D023 hafnium trialuminide; DFT-r2SCAN (remark: doubtful: it includes the strain energy of another functional's geometry); energy of formation: -0.4 eV/atom; vs experiment: formation enthalpy = -148 kJ/mol, or -0.384 eV per atom (give or take 0.021, at 300 K, by direct drop calorimetry)
dicobalt silicide (space group Fm3̄m, No. 225), opposite spins on successive (001) layers; DFT-r2SCAN; net moment: 0.0 μB/atom
HfZr₃C₃N (space group R3m, No. 160); PET-OMAD-S (machine-learned potential); elastic constant C44: 177.7 GPa; Poisson's ratio (Hill average): 0.221; longitudinal speed of sound in a polycrystal: 7.170 km/s; transverse speed of sound in a polycrystal: 4.290 km/s; elastic Debye temperature: 611.0 K
LaErPAs (space group R3m, No. 160); DFT-PBE; mean Fermi velocity: 1.220 10⁵ m/s; largest spin moment on one atom: 2.728 μB
beta-dichromium nitride; PET-OMat-S (machine-learned potential); energy of formation: -0.4 eV/atom; vs experiment: formation enthalpy = -125.52 kJ/mol (single crystal, 298.15 K, adopted from combustion calorimetry and nitrogen equilibrium pressures)
copper gallium oxide (space group P6̄m2, No. 187); DFT-PBEsol (remark: doubtful); net moment: 0.1 μB/atom
MnFeNi₂ (space group Pmmm, No. 47); DFT-PBEsol; longest distance from Mn to its first shell of neighbours: 2.495 Å
barium hexaboride (space group Pm3̄m, No. 221), +3% biaxial strain in (111), no Poisson relaxation; DFT-PBEsol; lowest optical phonon at the zone centre (negative if imaginary): 155.2 cm⁻¹
HfZr2S6 (space group Immm); DFT-PBEsol; density: 5.204 g/cm³; mean distance to the nearest neighbour: 2.661 Å; lattice constant a: 4.376 Å; lattice constant b: 6.174 Å; lattice constant c: 13.07 Å; mean distance from the S site to its 4 nearest neighbours: 2.674 Å
BaCaTi₂O₆ (space group P4/mmm, No. 123); DFT-PBE; calculated band gap: 1.8 eV
BaSr₂O₃ (space group P3̄m1, No. 164), P3̄m1 ordered phase, 17% dissimilar pairs; r²SCANh; calculated band gap: 3.6 eV
ordered Hf₀.₆Zr₀.₄Se₂ (space group P3̄m1, No. 164); MACE-MPA-0+D3(BJ) (machine-learned potential) (remark: without LO-TO splitting); top optical phonon: 231 cm-1
HfZrW₂Si₂ (space group P6̄2m, No. 189); DFT-PBEsol (remark: doubtful: it includes the strain energy of another functional's geometry); energy of formation: -0.6 eV/atom
TiWCP (space group R3m, No. 160), biaxially strained by +3.6% in the (101̄0) plane; PET-MAD-S 1.6 (machine-learned potential); volume: 13 Å³/atom
hcp Pd (space group P63/mmc); DFT-PBE; density of states within about 0.2 eV of the Fermi level: 2.412 states/eV per atom; mean Fermi velocity: 2.386 10⁵ m/s; shear modulus (Hill average): 35.55 GPa; Young's modulus (Hill average): 99.57 GPa; elastic constant C11: 226.4 GPa; elastic constant C12: 159.9 GPa; vs experiment: Pd (Fm-3m): shear modulus = 44 GPa (ultrasonic pulse-echo overlap); Pd (fcc, Fm-3m): Young's modulus = 124 GPa
ordered W₀.₇₅Mo₀.₂₅Se₂ (space group Pmm2, No. 25), biaxially strained by -0.75% in the (010) plane; GFN1-xTB (tight binding); volume: 19 Å³/atom
tantalum pentoxide (space group Pmmn, No. 59), +3% [001] uniaxial strain; DFT-PBEsol; volume: 14 Å³/atom; vs experiment: unstrained Ta2O5 (Pmmm): volume = 12.73 Å³/atom (diffraction)
Zr₅TaC₄ (space group P3m1, No. 156); PET-OMAD-S (machine-learned potential); volume: 15 Å³/atom
ScAlGeO (space group R3̄m, No. 166); DFT-PBEsol; volume: 16 Å³/atom
hafnium disulfide, nanosheet, uniaxial strain of +2% parallel to the shortest primitive vector; DFT-PBE; ionization energy: 6.4 eV
TeO3 (space group R-3c); HSE06+D3(BJ); calculated band gap: 2.8 eV; vs experiment: optical gap = 3.1 eV (at an unstated temperature, by diffuse reflectance)
VSSe (space group P3m1, No. 156); DFT-r2SCAN (remark: doubtful: it includes the strain energy of another functional's geometry); energy of formation: -0.9 eV/atom
ordered GaSe₀.₂₅S₀.₇₅ (space group P3m1, No. 156), biaxially strained by -0.8% in the (0001) plane; PBE+D3(BJ); volume: 22 Å³/atom
GaAl2As3 (space group P3m1); DFT-HSE06; calculated band gap: 1.8 eV